DFT results

| compound | symmetry | system | theory | remark | volume per atom [A^3/atom] | expt. |
|---|---|---|---|---|---|---|
| MoSi3C4 | Pmm2, No. 25 | Pm site ordering | r²SCAN | - | 11 | - |
| C20H20S2 | P-1, No. 2 | under 2 GPa | r²SCAN+D3(BJ) | - | 8 | C20H20S2 (P-1) at ambient pressure: volume 10.03 Å³/atom (300 K, diffraction) |
| Fe3Co3Pt2 | P4mm, No. 99 | - | EAM (force field) | doubtful: it relaxed to a cell whose proportions differ from the given one's by over 8% | 12 | - |
| Sc3RuIr2Al3 | P-62m | -3.6% uniaxial strain along [0001] | r²SCAN | - | 16 | - |
| Mg2CuScS4 | I-42m, No. 121 | - | MACE-MPA-0 (machine-learned potential) | - | 22 | - |
| Cd2Zn5Te7 | R3m, No. 160 | biaxially strained by +0.5% in the (0001) plane | PET-OMAD-S (machine-learned potential) | - | 30 | - |
| GaAlSe3 | Cmc21, No. 36 | biaxially strained by +1.2% in the (010) plane | r²SCAN+D3(BJ) | - | 23 | - |
| CaLaLiIn | P42/mmc, No. 131 | - | r²SCAN | - | 30 | - |